In the lab, unstrained CuO2Rh (R-3m) shows a volume of 11.71 Å³/atom (diffraction). delafossite CuO₂Rh (ε_[11̄00] = -0.8%, uniaxial) was studied in PET-OMAD-S (machine-learned potential), where its volume equals 11.5 Å³ per atom. Within PET-OMAD-S (machine-learned potential), tetragonal Nb₃NiZn in I4mm, No. 107 (ε_[100] = +0.8%, uniaxial) is found to have a volume of 15.4 Å³ per atom. rhombohedral MoO₁₂Te₃ in R3̄, No. 148 was studied in DFT (PBE), where its volume equals 12.8 Å³ per atom. Within r2SCAN meta-GGA, CuPt-ordered Ga₀.₅Al₀.₅As is found to have a volume of 22.9 Å³ per atom. Within RPBE, Sn2GeSi in P3m1 (at 3 GPa) is found to have a volume of 28.2 Å³ per atom. In the lab, TiO2 (P42/mnm) shows a volume of 10.41 Å³/atom (diffraction). Within rigid-ion Morse (force field), trigonal titania (TiO₂) in P3₂21, No. 154 is found to have a volume of 19.2 Å³ per atom. tetragonal ordered NiZnSb₀.₅As₀.₅ in P4mm, No. 99 was studied in PET-OMat-S (machine-learned potential), where its volume equals 15.3 Å³ per atom. Within DFT (PBE), BaMg2P2 in P-3m1 (+2.4% biaxial strain in the (10-10) plane) is found to have a volume of 26.3 Å³ per atom. Within DFT (PBEsol), monoclinic ordered Ta₃.₅Nb₀.₅CN in Pm, No. 6 (-2.4% biaxial strain parallel to (010)) is found to have a volume of 13.0 Å³ per atom. Within PET-OMat-S+D3(BJ) (machine-learned potential), AlBN2 in Pmm2 (at 2 GPa) is found to have a volume of 11.0 Å³ per atom. Within DFT (PBEsol), orthorhombic Co₃NiPdPt in Pmm2, No. 25 is found to have a volume of 12.1 Å³ per atom. Measurements on unstrained InP (F-43m) find a volume of 25.03 Å³/atom (diffraction). Within PET-OMat-S (machine-learned potential), wurtzite InP in P63mc (+3.6% uniaxial strain along [0001]) is found to have a volume of 27.0 Å³ per atom. Within r2SCAN meta-GGA, hexagonal Al₃C₅Zr₃ in P6₃/mmc, No. 194 is found to have a volume of 12.2 Å³ per atom. When Mo (Im-3m) is measured, the volume is 15.59 Å³/atom (diffraction). Within DFT (PBE), molybdenum (Mo) is found to have a volume of 15.8 Å³ per atom. Within r2SCAN+rVV10, tetragonal CdO₂Sn in P4mm, No. 99 is found to have a volume of 16.6 Å³ per atom. rhombohedral ordered InP₀.₂₅As₀.₇₅ in R3m, No. 160 was studied in PET-OMat-S (machine-learned potential), where its volume equals 28.8 Å³ per atom.